First-principles data

When GdRh (phase not stated) is measured, the saturation moment per atom is 3.3 μB (4.2 K). According to BLYP, CsCl-type GdRh (remark: in its own antiferromagnetic order) has a magnetization M of 0.0 Bohr magnetons per atom.
According to optB86b-vdW, Reuss's bound, as under hydrostatic pressure, alunite (KAl3(SO4)2(OH)6) has a K0 of 59 GPa.
Experimentally, CaTiO3 (Pnma) has a formation enthalpy of -1660.6 kJ/mol (298 K). At the DFT (PBE) level, cubic perovskite calcium titanate shows a ΔEf of -3.1 eV atom⁻¹.
When AlAs (F-43m) is measured, the bulk modulus is 74 GPa (X-ray diffraction in a diamond anvil cell). According to r2SCAN0, zinc-blende AlAs (space group F-43m) has a K0 of 80 GPa.
According to OFR2, Cu2SnS3 (space group Cc) (remark: without LO-TO splitting) has a highest Γ-point phonon frequency of 347 cm^-1.
At the B3LYP level, Bi6Cu3S10I (space group Pnma) (on the r2SCAN structure) shows a calculated minimum direct energy gap of 1.75 eV.
Measurements on MnBr2 (P-3m1) find a band gap of 4.4 eV (film, 1 layer, 1.7 K, scanning tunnelling spectroscopy). At the HSEsol level, manganese bromide (space group P-3m1) shows a calculated band gap Eg of 4.5 eV.
As measured, NdB6 (Pm-3m) has a C44 of 59 GPa (single crystal, 200 K, ultrasonic). At the vdW-DF3-opt2 level, NdB6 (space group Pm-3m) shows a C33 of 473 GPa, a C44 of 67.8 GPa and a C66 of 67.8 GPa.